hybrid DFT (HSE06) run on sodium copper zirconium sulfide (NaCuZrS3) in Cmcm, #63 finished: volume per atom = 19.7 Å^3/atom
DFT (r2SCAN) run on lithium aluminum disulfide (LiAlS2) in I41/amd, #141 finished: volume per atom = 15.9 Å^3/atom
DFT (r2SCAN) run on sodium molybdenum technetium oxide (Na2MoTcO6) in P-1, #2 finished: volume per atom = 11.2 Å^3/atom
DFT (r2SCAN) run on Ca2NiFeO6 in P21/c finished: volume per atom = 10.2 Å^3/atom
r2SCAN+D4 run on Lu(OH)Br2 in P21/m finished: volume per atom = 19.5 Å^3/atom
r2SCAN+U run on calcium cadmium chromium oxide (Ca3CdCr8O16) in Pm, #6 finished: volume per atom = 10.3 Å^3/atom
DFT (r2SCAN) run on europium palladium arsenide (EuPd2As2) in I4/mmm, #139 finished: volume per atom = 19.3 Å^3/atom
DFT-PBE run on thallium silver sulfide (TlAg5S3) in P63/mcm, #193 finished: volume per atom = 23.8 Å^3/atom
DFT (r2SCAN) run on intermetallic VRe3 in Pm-3n, #223 finished: volume per atom = 14.5 Å^3/atom
r2SCAN+U run on Li2NiIO6 in P1, #1 finished: volume per atom = 10.3 Å^3/atom
DFT (r2SCAN) run on strontium metavanadate (SrV2O6) in C2/m, #12 finished: volume per atom = 15.4 Å^3/atom; vs measured: SrV2O6 (Pnma): volume 12.49 Å³/atom (diffraction)
optB86b-vdW run on potassium platinum arsenide (K2PtAs2) in Cmmm, #65 finished: volume per atom = 27.2 Å^3/atom
r2SCAN+U run on ZnNi2Co2O8 in Imm2 finished: volume per atom = 9.8 Å^3/atom
hybrid DFT (HSE06) run on La2CoCrO6 in P21/c finished: volume per atom = 11.3 Å^3/atom
DFT-PBE run on potassium nickel arsenide (K2NiAs2) in Cmcm, #63 finished: volume per atom = 28.4 Å^3/atom; vs measured: volume 26.32 Å³/atom (diffraction)
DFT (r2SCAN) run on intermetallic Y3Ir4Ga4 in Immm, #71 finished: volume per atom = 18.5 Å^3/atom
DFT (r2SCAN) run on yttrium rhodium silicide (Y2Rh3Si) in R-3m, #166 finished: volume per atom = 17.2 Å^3/atom
r2SCAN+rVV10 run on strontium mercury telluride (SrHgTe2) in R-3m, #166 finished: volume per atom = 32.7 Å^3/atom
r2SCAN+rVV10 run on Mn4Sb2Te in I-4m2 finished: volume per atom = 26.8 Å^3/atom
DFT-PBE run on intermetallic WOs2 in I4/mmm, #139 finished: volume per atom = 15.0 Å^3/atom
DFT (r2SCAN) run on scandium molybdenum boride (ScMo2B4) in Immm, #71 finished: volume per atom = 10.0 Å^3/atom
hybrid DFT (HSE06) run on MgCAs2 in I-42d, #122 finished: volume per atom = 17.3 Å^3/atom
DFT-PBE run on intermetallic Pd3Ga in I4/mcm, #140 finished: volume per atom = 15.2 Å^3/atom
DFT-PBE run on LuTaCS in R3m, #160 finished: volume per atom = 14.9 Å^3/atom
DFT (r2SCAN) run on joegoldsteinite (manganese thiochromite) finished: volume per atom = 18.4 Å^3/atom; vs measured: volume 18.45 Å³/atom (diffraction)
DFT (r2SCAN) run on potassium manganese sulfide (K2MnS6) in R-3, #148 finished: volume per atom = 22.0 Å^3/atom
r2SCAN+rVV10 run on AgSbP2S6 in P-31c, #163 finished: volume per atom = 22.6 Å^3/atom
r2SCAN+rVV10 run on GdTe2O5Cl in P4/nmm, #129 finished: volume per atom = 14.1 Å^3/atom
hybrid DFT (HSE06) run on Na2MgSe2 in Ibam finished: volume per atom = 25.6 Å^3/atom
r2SCANh run on LaGaTeO6 in P312, #149 finished: volume per atom = 13.3 Å^3/atom
DFT (r2SCAN) run on BiTh2N2 in I4/mmm finished: volume per atom = 23.4 Å^3/atom; vs measured: volume 22.62 Å³/atom (diffraction)
DFT-PBE run on chalcopyrite silver indium ditelluride finished: volume per atom = 35.1 Å^3/atom; vs measured: volume 33.02 Å³/atom (diffraction)